{"formula": "Sc3In3Ga2N8", "sg": "P2/m, No. 10", "case": "-1.2% biaxial strain in the (010) plane", "xc": "DFT (PBEsol)", "mean atomic volume [Å³ per atom]": 11.1}
{"formula": "Ti2ZrZn", "sg": "P4mm", "xc": "DFT (r2SCAN)", "mean atomic volume [Å³ per atom]": 17.9}
{"formula": "TiPd2In", "sg": "P4/mmm, No. 123", "xc": "DFT (PBEsol)", "mean atomic volume [Å³ per atom]": 16.4}
{"formula": "VP4 (vanadium tetraphosphide)", "sg": "C2/c, No. 15", "case": "-1.6% biaxial strain in the (100) plane", "xc": "PET-OMat-S (machine-learned potential)", "mean atomic volume [Å³ per atom]": 15.4}
{"formula": "Sn3TeS3Se2", "sg": "P3m1, No. 156", "xc": "rVV10", "mean atomic volume [Å³ per atom]": 26.3}
{"formula": "half-Heusler ZrPdSn", "case": "+2% biaxial strain in the (111) plane", "xc": "hybrid DFT (HSE06)", "mean atomic volume [Å³ per atom]": 21.8, "expt.": "unstrained ZrPdSn (F-43m): volume 21.05 Å³/atom (diffraction)"}
{"formula": "Au2SiSb", "sg": "R3m, No. 160", "xc": "r2SCAN-L", "mean atomic volume [Å³ per atom]": 21.3}
{"formula": "BaSe2Te", "sg": "Cc, No. 9", "xc": "DFT (LDA)", "remark": "doubtful: it relaxed to a cell whose proportions differ from the given one's by over 8%", "mean atomic volume [Å³ per atom]": 32.5}
{"formula": "Ba4N2HCl", "sg": "R-3m, No. 166", "xc": "DFT (r2SCAN)", "mean atomic volume [Å³ per atom]": 25.9}
{"formula": "NiSi (nickel monosilicide)", "sg": "Pmmn, No. 59", "xc": "PET-MAD-S 1.6 (machine-learned potential)", "mean atomic volume [Å³ per atom]": 11.3, "expt.": "NiSi (Pnma): volume 12.10 Å³/atom (diffraction)"}
{"formula": "InGa4P2As3", "sg": "R3m, No. 160", "case": "at 1 GPa", "xc": "hybrid DFT (HSE06)", "mean atomic volume [Å³ per atom]": 22.7}
{"formula": "ordered GaP0.75Sb0.25", "sg": "I-42m, No. 121", "xc": "N12", "mean atomic volume [Å³ per atom]": 21.7}
{"formula": "Ba3Ti2O7", "sg": "Fmm2, No. 42", "case": "-0.75% uniaxial strain along [010]", "xc": "DFT (PBEsol)", "mean atomic volume [Å³ per atom]": 14.0}
{"formula": "Cs2CaMgP2", "sg": "P-4m2, No. 115", "xc": "DFT (PBEsol)", "mean atomic volume [Å³ per atom]": 30.6}
{"formula": "ordered Mg0.5Zn0.5O", "sg": "P-4m2, No. 115", "case": "-4.5% biaxial strain in the (001) plane", "xc": "DFT (r2SCAN)", "mean atomic volume [Å³ per atom]": 11.5}
{"formula": "ScRhZn4", "sg": "F-43m, No. 216", "xc": "AM05", "mean atomic volume [Å³ per atom]": 14.1}
{"formula": "Ti3MoAl4", "sg": "C2/m, No. 12", "xc": "HISS", "mean atomic volume [Å³ per atom]": 15.6}
{"formula": "MgZn5S5Se", "sg": "P3m1, No. 156", "xc": "PET-MAD-S 1.6 (machine-learned potential)", "mean atomic volume [Å³ per atom]": 20.6}
{"formula": "Ag3Cu", "sg": "P63/mmc, No. 194", "xc": "SOGGA", "mean atomic volume [Å³ per atom]": 15.2}
{"formula": "ScSnO2", "sg": "R-3m, No. 166", "xc": "DFT (PBEsol)", "mean atomic volume [Å³ per atom]": 14.7}
{"formula": "Zr3Ti3Ge2Si", "sg": "P-62m, No. 189", "xc": "hybrid DFT (HSE06)", "mean atomic volume [Å³ per atom]": 17.8}
{"formula": "Ga5N2PAs2", "sg": "R3m", "xc": "PET-OMAD-S (machine-learned potential)", "mean atomic volume [Å³ per atom]": 17.3}
{"formula": "CaCd2ZnSe4", "sg": "R3m, No. 160", "case": "at 4 GPa", "xc": "hybrid DFT (HSE06)", "mean atomic volume [Å³ per atom]": 26.9}
{"formula": "Ca3SrNb2O9", "sg": "P-3m1, No. 164", "xc": "AM05", "mean atomic volume [Å³ per atom]": 15.2}